Calculated properties

We ran DFT (PBEsol) on bcc molybdenum (initial structure: Fmmm) and found that its volumetric mass density is 10.39 g/cc, its mean nearest-neighbor separation is 2.710 angstrom, its unit-cell parameter a is 3.130 angstrom and its smallest separation between any molybdenum atom and another atom is 2.710 angstrom. When Mo (Im-3m) is measured, the density is 10.24 g/cm³ (bcc, 293 K) and a = 3.147 Å (body-centred cubic).
We ran DFT (PBEsol) on cubic Co₄Ti₃Al (space group Im3̄m) and found that its volumetric mass density is 6.814 g/cc, its mean nearest-neighbor separation is 2.524 angstrom, its unit-cell parameter a is 5.829 angstrom and its mean Co-site bond distance (CN = 8) is 2.524 angstrom.
When tetragonal As₂S₂Te (space group I4₁md) is calculated with DFT (PBEsol) (remark: doubtful), the volumetric mass density is 4.193 g/cc and the mean nearest-neighbor separation is 2.331 angstrom.
We ran DFT (PBE) on orthorhombic lead titanium oxide (PbTiO₃) (space group Amm2) (remark: doubtful) and found that its volumetric mass density is 7.719 g/cc. Measurements on PbTiO3 (macedonite, tetragonal perovskite, P4mm) find a density of 7.82 g/cm³.
We ran PBE+D3(BJ) on AlB2P3 (space group P-6m2) and found that its volumetric mass density is 2.549 g/cc, its mean nearest-neighbor separation is 2.005 angstrom, its unit-cell parameter a is 3.224 angstrom and its mean P-site bond distance (CN = 3) is 2.034 angstrom.
We ran DFT (PBEsol) on willemite-II silicon nitride (space group I4̄3d) and found that its volumetric mass density is 3.462 g/cc, its mean nearest-neighbor separation is 1.748 angstrom, its unit-cell parameter a is 6.457 angstrom and its smallest separation between any silicon atom and another atom is 1.748 angstrom. When Si3N4 (phase not stated) is measured, the density is 3.2 g/cm³ (fiber).
When monoclinic ordered CdS₀.₈₇₅Se₀.₁₂₅ (space group P2/m) is calculated with r2SCAN meta-GGA, the volumetric mass density is 6.037 g/cc, the mean nearest-neighbor separation is 2.726 angstrom, the unit-cell parameter a is 6.723 angstrom, the unit-cell edge length b is 3.882 angstrom, the unit cell dimension c is 12.87 angstrom and the β (conventional cell) is 100.0 °.
We ran PBE+D3(BJ) on monoclinic ordered Mg₀.₅Hg₀.₅Se₅ (space group C2/m) and found that its volumetric mass density is 5.665 g/cc, its mean nearest-neighbor separation is 2.462 angstrom, its unit-cell parameter a is 10.00 angstrom, its unit-cell edge length b is 7.995 angstrom, its unit cell dimension c is 7.871 angstrom and its β (conventional cell) is 109.1 °.
We ran DFT (PBEsol) on rhombohedral GaVC₂ (space group R3m) and found that its volumetric mass density is 4.961 g/cc, its mean nearest-neighbor separation is 1.906 angstrom and its unit-cell parameter a is 3.288 angstrom.
We ran DFT (PBEsol) on rhombohedral PbMgSSe (space group R3m) and found that its volumetric mass density is 6.219 g/cc, its mean nearest-neighbor separation is 2.759 angstrom, its unit-cell parameter a is 3.982 angstrom, its unit cell dimension c is 19.98 angstrom and its mean Mg-site bond distance (CN = 3) is 2.644 angstrom.
We ran DFT (PBEsol) on hexagonal lithium phosphide (space group P6₃/mmc) and found that its volumetric mass density is 1.500 g/cc, its mean nearest-neighbor separation is 2.458 angstrom, its unit-cell parameter a is 4.201 angstrom, its unit cell dimension c is 7.505 angstrom and its mean P-site bond distance (CN = 11) is 2.604 angstrom. Experiment gives Li3P (P63/mmc) a density of 1.44 g/cm³ (hexagonal, calculated from X-ray cell) and a = 4.26, c = 7.58 Å (Na3As type).
When cubic Zr₃VN₄ (space group Pm3̄m) (ε_biax = +0.5% in the (001) plane) is calculated with DFT (PBE), the volumetric mass density is 6.786 g/cc, the mean nearest-neighbor separation is 2.256 angstrom, the minimum first-shell coordination distance d_min of V is 2.256 angstrom, the longest V bond length in the first coordination shell is 2.272 angstrom and the strain component in the direction normal to (001) is -0.196 %.
We ran DFT (PBEsol) on hexagonal CoCuPt (space group P6₃/mmc) and found that its volumetric mass density is 13.79 g/cc, its mean nearest-neighbor separation is 2.451 angstrom, its unit-cell parameter a is 4.213 angstrom, its unit cell dimension c is 4.975 angstrom and its mean Pt-site bond distance (CN = 11) is 2.606 angstrom.
When hexagonal gallium(III) phosphide (GaP) (space group P6₃/mmc) is calculated with rev-vdW-DF2, the volumetric mass density is 3.383 g/cc, the mean nearest-neighbor separation is 2.257 angstrom, the unit-cell parameter a is 3.909 angstrom and the mean Ga-site bond distance (CN = 3) is 2.257 angstrom. Measurements on GaP (zincblende, F-43m) find a density of 4138 kg/m³ (298 K).
When orthorhombic calcium sulphate (CaSO₄) (space group Cmcm) is calculated with DFT (PBEsol), the volumetric mass density is 2.727 g/cc, the mean nearest-neighbor separation is 1.619 angstrom, the unit-cell parameter a is 5.336 angstrom, the unit-cell edge length b is 8.256 angstrom, the unit cell dimension c is 7.528 angstrom and the mean Ca-site bond distance (CN = 6) is 2.359 angstrom. In experiments on CaSO4 (Cmcm), the density is 2.963 g/cm³ (anhydrite, calculated from X-ray cell) and a = 6.992, b = 6.241, c = 7 Å (diffraction, on the paper's own axes).
When orthorhombic HfZrCr₃N₅ (space group Imm2) is calculated with DFT (PBE), the volumetric mass density is 8.016 g/cc, the mean nearest-neighbor separation is 2.126 angstrom, the unit-cell parameter a is 3.110 angstrom, the unit-cell edge length b is 4.393 angstrom, the unit cell dimension c is 15.04 angstrom and the mean Cr-site bond distance (CN = 6) is 2.148 angstrom.
We ran DFT (PBE) on orthorhombic ordered Ta₀.₅Nb₀.₅Sb (space group Imm2) and found that its volumetric mass density is 10.03 g/cc, its mean nearest-neighbor separation is 2.803 angstrom, its unit-cell parameter a is 3.721 angstrom, its unit-cell edge length b is 3.749 angstrom, its unit cell dimension c is 12.28 angstrom and its mean Sb-site bond distance (CN = 6) is 2.812 angstrom.
When rhombohedral SrAl₂TiO₆ (space group R32) is calculated with r2SCAN meta-GGA, the volumetric mass density is 4.707 g/cc, the mean nearest-neighbor separation is 1.909 angstrom, the unit-cell parameter a is 5.193 angstrom, the unit cell dimension c is 12.94 angstrom and the mean Ti-site bond distance (CN = 3) is 1.911 angstrom.
When monoclinic ZrPtSb₂Cl₂ (space group P2/m) is calculated with DFT (PBE), the volumetric mass density is 6.346 g/cc, the mean nearest-neighbor separation is 2.600 angstrom, the unit-cell parameter a is 6.362 angstrom, the unit-cell edge length b is 3.972 angstrom, the unit cell dimension c is 6.895 angstrom and the β (conventional cell) is 115.6 °.
We ran DFT (PBEsol) on tetragonal CsYCdN₂ (space group P4̄m2) and found that its volumetric mass density is 5.042 g/cc, its mean nearest-neighbor separation is 2.489 angstrom, its unit-cell parameter a is 4.171 angstrom, its unit cell dimension c is 6.858 angstrom and its mean Cs-site bond distance (CN = 6) is 3.282 angstrom.
We ran DFT (PBEsol) on ZrNb4CrN6 (space group P3m1) and found that its volumetric mass density is 8.012 g/cc, its mean nearest-neighbor separation is 2.159 angstrom, its unit-cell parameter a is 3.096 angstrom, its unit cell dimension c is 14.95 angstrom and its mean Cr-site bond distance (CN = 6) is 2.081 angstrom.
When Mg5CuO6 (space group C2/m) is calculated with DFT (PBE), the volumetric mass density is 4.040 g/cc, the mean nearest-neighbor separation is 2.091 angstrom, the unit-cell parameter a is 12.99 angstrom, the unit-cell edge length b is 3.027 angstrom, the unit cell dimension c is 6.043 angstrom and the β (conventional cell) is 103.4 °.
We ran PBE+D3(BJ) on Bi3AsSe3Te3 (space group R3m) and found that its volumetric mass density is 7.547 g/cc, its mean nearest-neighbor separation is 2.935 angstrom, its unit-cell parameter a is 4.178 angstrom, its unit cell dimension c is 57.70 angstrom and its mean As-site bond distance (CN = 6) is 2.932 angstrom.
We ran DFT (PBEsol) on cubic ordered Sn₀.₃₇₅Ge₀.₆₂₅ (space group P4̄3m) and found that its volumetric mass density is 5.512 g/cc, its mean nearest-neighbor separation is 2.553 angstrom, its unit-cell parameter a is 6.006 angstrom and its mean Ge-site bond distance (CN = 4) is 2.583 angstrom.